Computed values

Compound  Symmetry  measured  Functional  Bulk modulus B [GPa]
bcc sodium  -  bulk modulus = 6.8 GPa (experimental value quoted from Kittel's table)  DFT (PBE)  8
CaVSi  P4/nmm  -  MACE-MPA-0 (machine-learned potential)  56
Mg1 Zr3  Pm-3m  -  DFT (PBEsol)  86
wurtzite gallium phosphide  P63mc  GaP (zincblende, F-43m): bulk modulus = 88.7 GPa  DFT (PBE)  76
Bi1 I2 Sb1 Se2  Pmn21  -  PET-OMat-S+D3(BJ) (machine-learned potential)  21
rhodium  -  bulk modulus = 270.4 GPa (298 K, isothermal)  DFT (PBEsol)  292
Sr3NCl3  Pm-3m  -  DFT (PBEsol)  47
monteponite (cadmium oxide)  -  bulk modulus = 147 GPa (powder, high-pressure X-ray diffraction)  PET-OMat-S (machine-learned potential)  123